DFT results

| crystal | space group | system | measured | functional | remark | result |
|---|---|---|---|---|---|---|
| TmMn2Ge2 | I4/mmm | +3% biaxial strain in the (110) plane, other dimensions held | unstrained TmMn2Ge2 (I4/mmm): ordered moment 6.63 μB (polycrystal, for Tm, 2 K, neutron powder diffraction) | DFT (PBEsol) | - | spin polarisation near the Fermi level -81.45 %; largest spin moment on one atom 2.172 μB; energy relative to the unstrained cell 21.96 meV/atom; mean in-plane stress, positive in tension 6.820 GPa |
| α-PbO2-type SnO2 | Pbcn | +2.4% uniaxial strain along [001], other dimensions held | SnO2 (Pbcn): band gap 3.74 eV (film, optical transmission) | HSE06 hybrid DFT | - | calculated smallest direct gap 2.882 eV; median energy of the optical transitions 10.75 eV; energy relative to the unstrained cell 6.677 meV/atom; uniaxial stress, positive in tension 7.886 GPa |
| AlCoRuTa | Pmmm | - | - | PET-OMat-S (machine-learned potential) | - | volume 14.1 Å³ per atom |
| GaTa<sub>3</sub>C<sub>2</sub> | P6<sub>3</sub>/mmc | - | - | r2SCAN meta-GGA | - | formation energy -0.66 eV per atom |
| TaAgI<sub>6</sub> | C2/m | - | - | rev-vdW-DF2 | - | volume 36.3 Å³ per atom |
| Mo<sub>2</sub>Ta<sub>2</sub>CN<sub>3</sub> | P3m1 | - | - | r2SCAN meta-GGA | - | lattice constant a 2.910 Å; lattice constant c 11.53 Å; density 11.93 g/cm³; mean distance to the nearest neighbour 2.196 Å; shortest distance from C to its first shell of neighbours 2.175 Å; longest distance from C to its first shell of neighbours 2.237 Å |
| AlCo<sub>5</sub> | P-62m | biaxially strained by +1% in the (0001) plane | - | DFT-LDA | - | density of states within about 0.2 eV of the Fermi level 1.279 states/eV per atom; spin polarisation near the Fermi level -59.01 %; largest spin moment on one atom 1.343 μB; energy relative to the unstrained cell 2.756 meV/atom; mean in-plane stress, positive in tension 4.656 GPa |
| Pd<sub>2</sub>ZrAg | P6<sub>3</sub>/mmc | - | - | EAM (force field) | - | elastic constant C44 21.86 GPa; Poisson's ratio (Hill average) 0.441; longitudinal speed of sound in a polycrystal 4.091 km/s; transverse speed of sound in a polycrystal 1.327 km/s; elastic Debye temperature 170.3 K |
| stannous selenide | Imm2 | - | SnSe (Pnma): formation enthalpy -88.7 kJ/mol | MACE-MPA-0 (machine-learned potential) | doubtful: it includes the strain energy of another functional's geometry | formation energy -0.44 eV per atom |
| Ga<sub>2</sub>Ti<sub>2</sub>Fe | P4/mbm | biaxially strained by -1.5% in the (001) plane | - | OFR2 | - | density of states within about 0.2 eV of the Fermi level 0.562 states/eV per atom; spin polarisation near the Fermi level 3.49 %; largest spin moment on one atom 1.834 μB |
| Cd<sub>3</sub>Hg<sub>2</sub>S<sub>3</sub>Te<sub>2</sub> | R3m | - | - | r2SCAN meta-GGA | - | bulk modulus 49 GPa |
| AlAu<sub>2</sub>Ti | P4/mmm | - | - | DFT (PBEsol) | without LO-TO splitting | highest zone-center phonon frequency 267 cm⁻¹ |
| ScB<sub>4</sub>N<sub>5</sub> | I-4 | - | - | r2SCAN meta-GGA | - | bulk modulus 301 GPa |
| Pb<sub>3</sub>InPt<sub>4</sub>La<sub>2</sub> | P-4m2 | - | - | AM05 | doubtful: it includes the strain energy of another functional's geometry | formation energy -0.54 eV per atom |
| AgFeSc<sub>2</sub> | P4/mmm | - | - | SevenNet-0 (machine-learned potential) | - | elastic constant C44 4.23 GPa; Poisson's ratio (Hill average) 0.423 |
| Cu<sub>5</sub>Ta | Cmmm | using the TaRh<sub>5</sub> cell parameters | - | r2SCAN+D3(BJ)-ATM | - | density of states within about 0.2 eV of the Fermi level 0.734 states/eV per atom |
| Ge5C7 | Cm | -3.6% biaxial strain in the (001) plane, other dimensions held | - | DFT (PBEsol) | - | density of states within about 0.4 eV of the Fermi level 0.204 states/eV per atom; mean in-plane stress, positive in tension -17.59 GPa |
| V<sub>2</sub>ErRb<sub>3</sub>O<sub>8</sub> | P-3m1 | using the K<sub>3</sub>ErV<sub>2</sub>O<sub>8</sub> cell parameters | - | r2SCAN meta-GGA | - | net magnetic moment 0.21 μB per atom |
| NbOF2 | P4/mmm | - | - | r2SCAN meta-GGA | - | bulk modulus 144 GPa |
| Ge<sub>2</sub>H<sub>12</sub>B<sub>2</sub>N<sub>2</sub> | P2<sub>1</sub>/c | 4 GPa | - | LAK | - | hole mass (harmonic mean over directions) 1.372 m_e |
| Pt<sub>2</sub>ZrS<sub>4</sub>Te<sub>2</sub> | C2/m | - | - | rev-vdW-DF2 | - | volume 22.9 Å³ per atom |
| Ag3InSb2 | Cmcm | - | - | PET-OMAD-S (machine-learned potential) | without LO-TO splitting | highest zone-center phonon frequency 195 cm⁻¹ |
| SrGe<sub>2</sub>P<sub>2</sub> | R-3m | - | - | rev-vdW-DF2 | - | volume 22.3 Å³ per atom |
| Mg<sub>2</sub>SeTe | Pmn2<sub>1</sub> | ordered Pm structure with 50% unlike-atom pairs | - | HSE06 hybrid DFT | doubtful: a label or description may not fit the structure that was computed | energy relative to the P3m1 order -6.349 meV/atom |
| PbNiHf | Pnma | - | - | PBEsol+DMFT | - | largest lasting moment of a d shell in the paramagnet 0.066 μB; largest instantaneous moment of a d shell 1.018 μB; mass enhancement of the quasiparticles 1.158 |
| In<sub>2</sub>ZnCuY | I4mm | - | - | WC | - | density of states within about 0.2 eV of the Fermi level 0.430 states/eV per atom |
| Rb<sub>2</sub>SiSb<sub>2</sub> | Ibam | biaxially strained by -0.5% in the (010) plane | - | HSE06 hybrid DFT | - | longest distance from Si to its first shell of neighbours 2.600 Å; strain normal to the (010) plane 0.189 % |
| MgTiO3 | I4/m | - | - | r2SCAN meta-GGA | doubtful | mean electron effective mass 6.78 electron masses |
| Al<sub>4</sub>Ni<sub>3</sub>CoMn<sub>8</sub> | P-43m | uniaxially strained by +1.6% along [110], zero transverse strain | - | DFT (PBEsol) | doubtful | net magnetic moment 0.40 μB per atom |
| Mg<sub>5</sub>Ti<sub>2</sub> | R-3m | - | - | r2SCAN meta-GGA | - | volume 20.6 Å³ per atom |
| RhCaSe3 | Cmcm | (001) biaxial strain, ε_∥ = +2%, ε_⊥ = 0 | - | r2SCAN-L | - | density of states within about 0.2 eV of the Fermi level 0.638 states/eV per atom |
| Pb5Sn2Se7 | Immm | - | - | DFT (PBEsol) | - | formation energy -0.51 eV per atom |